formula & symmetry & case & method & remark & result & lab value \\
\hline
Al4SiC4 & P63mc & +2.25% uniaxial strain along [11-20], other dimensions held & r²SCAN+D3(BJ)-ATM & - & calculated band gap 1.27 eV & unstrained Al4SiC4 (hexagonal wurtzite-type Al4SiC4, P63mc): band gap = 2.5 eV (phase modulated spectroscopic ellipsometry) \\
NbCrCo & Imma & at 3 GPa & PBEsol & - & calculated band gap 0.00 eV & - \\
Cs2CaS2 & Ibam & - & LMBJ & - & me* 0.77 mₑ & - \\
KAgSO4 & I-4 & - & PBEsol & doubtful: two programs disagree under PBEsol & hole effective mass (harmonic mean over directions) 7.295 mₑ & - \\
HfAu2 & I4/mmm & - & HSE06 & - & frequency of the lowest Γ-point optical mode (negative values denote imaginary frequencies) 94.88 1/cm & - \\
WPdNi4 & F-43m & - & PBEsol & - & volume per atom 11.7 Å³/atom & - \\
RbLaO2 & R3m & - & PBEsol & without LO-TO splitting & highest-frequency Γ mode without LO–TO splitting 412 1/cm & - \\
CuInSn & P21/m & - & PBEsol & without LO-TO splitting & highest-frequency Γ mode without LO–TO splitting 194 1/cm & - \\
Sr2CaAl & P4/mmm & - & MACE-MPA-0 (machine-learned potential) & - & shear modulus (VRH average) 14.32 GPa; modulus of elasticity (Hill average) 35.21 GPa; elastic stiffness coefficient c11 42.43 GPa; elastic stiffness coefficient c12 9.18 GPa; elastic stiffness coefficient c13 16.14 GPa; elastic stiffness coefficient c33 28.69 GPa & - \\
LiYTe2 & R-3m & - & DSH & - & calculated Eg (direct) 2.994 eV & - \\
HfTaNbRu3 & P4mm & - & PBEsol & - & frequency of the lowest Γ-point optical mode (negative values denote imaginary frequencies) 71.67 1/cm & - \\
Cu2InGaSe3S & P1 & - & SevenNet-0 (machine-learned potential) & - & shear modulus (VRH average) 17.80 GPa; modulus of elasticity (Hill average) 48.21 GPa; VRH Poisson's ratio 0.354; longitudinal sound speed in the polycrystalline material 3.879 km/s; isotropic aggregate VS 1.843 km/s; Debye temperature from elastic constants 217.1 K & - \\
Ca3MgCu2 & P4/mmm & +1% biaxial strain in the (100) plane, other dimensions held & PBEsol & without LO-TO splitting & highest-frequency Γ mode without LO–TO splitting 202 1/cm & - \\
Ti2Au3 & C2/m & - & MACE-MPA-0 (machine-learned potential) & - & volume per atom 17.2 Å³/atom & - \\
Ir3S8 & R-3 & - & PBEsol & - & E_form -0.44 eV per atom & - \\
BeCd2Te3 & P3m1 & - & PET-MAD-S 1.6 (machine-learned potential) & - & E_form -0.48 eV per atom & - \\